Calculated properties

HSE06 gives Ca3Al3Ge2NbO14 [#150] (on the lattice of Ca3Al3Si2NbO14) (remark: doubtful) an electron effective mass of 2.48 mₑ.

HSE06+D3 predicts that CdSc2S4 [#166] has a computed Eg (direct) of 3.445 eV and a harmonic mean of the directional hole effective masses of 0.907 mₑ. In the lab, CdSc2S4 (spinel, Fd-3m) shows a band gap of 2.3 eV.

r2SCAN gives rutile-type SiO2 a cell volume per atom of 7.8 A^3/atom. Experimentally, SiO2 (P42/mnm) has a volume of 7.77 Å³/atom (300 K, diffraction).

PBEsol gives Na2LiNiH6 [Fm-3m] (at 9 GPa) a cell volume per atom of 7.5 A^3/atom.

PET-OMat-S (machine-learned potential) gives ordered In1.5Al1.5N2As [#156] a formation enthalpy of -0.24 eV atom⁻¹.

revPBE0 predicts that In5Ga2AsSb6 [#160] has a computed energy band gap of 0.56 eV.

PBEsol predicts that ordered Mg0.5Hg0.5S [#15] (remark: doubtful) has a harmonic mean of the directional hole effective masses of 0.910 mₑ.

HSE06 predicts that Cs2NiF6 [#225] has a computed Eg (direct) of 4.211 eV.

LDA+U gives ULa2O6 [P-3m1] a harmonic mean of the directional hole effective masses of 2.264 mₑ.

HSE06 gives Cs2HfF4I2 [#139] a computed Eg (direct) of 5.710 eV.

r2SCAN gives Hf2Nb3MoN6 [#38] (-3% biaxial strain in the (001) plane) an a-axis length of 5.408 Å, a lattice parameter b of 2.913 Å, a cell length c of 15.87 Å, a D_calc of 10.84 g/cm^3, a nearest-neighbor distance averaged over all atoms of 2.166 Å and a d_min(Hf–first shell) of 2.195 Å.

PBEsol gives Fe2AgIn3 [#123] a D_calc of 9.338 g/cm^3, a nearest-neighbor distance averaged over all atoms of 2.757 Å, an a-axis length of 3.081 Å, a cell length c of 10.57 Å and a mean first-shell distance ⟨R⟩ for the In site of 2.832 Å.

MACE-MPA-0 (machine-learned potential) predicts that Hg2ZnSeTe2 [#156] has a cell volume per atom of 32.5 A^3/atom.

r2SCAN predicts that BiOF [#166] has a cell volume per atom of 15.5 A^3/atom. Measurements on BiOF (P4/nmm) find a volume of 14.66 Å³/atom (diffraction).

HSE06 predicts that YScTl2Se4 [#10] has a Debye temperature from elastic constants of 218.8 K.

HSE06@PBE gives In6WO12 [#148] (+3.6% uniaxial strain along [0001], other dimensions held) a computed energy band gap of 3.19 eV.

r2SCAN predicts that Cu8SnGe [P422] (-0.5% uniaxial strain along [110]) has a cell volume per atom of 14.0 A^3/atom.

LAK predicts that Tl2Ni3Se4 [#69] (+2.4% shear strain between [010] and [100]) has a computed Eg (direct) of 0.511 eV.

PBEsol predicts that FeNiAu2 [#99] (remark: without LO-TO splitting) has a highest phonon wavenumber at q = 0 (without LO–TO splitting) of 233 cm^-1.

r2SCAN predicts that Sc5Co4Si [#123] has a formation enthalpy of -0.41 eV atom⁻¹.

MACE-MPA-0 (machine-learned potential) gives a sheet of HfZrTaS6 (+1.2% biaxial strain in its plane) a strain-induced change in total energy of 3.255 meV per atom and an average in-plane stress (tensile positive) of 1.129 N/m.

SOGGA predicts that FeAu9Cu2 [#123] (on the lattice of FePt9Cu2) has a DOS near EF (about ±0.4 eV) of 0.533 states/eV per atom, a spin polarization near EF of -55.82 % and a largest atomic spin magnetic moment of 2.903 μB.

LDA gives AgC6F5 [#63] a harmonic mean of the directional hole effective masses of 1.043 mₑ.

PBEsol+DMFT gives Ni4Cu3 [#139] a computed energy band gap of 0.00 eV.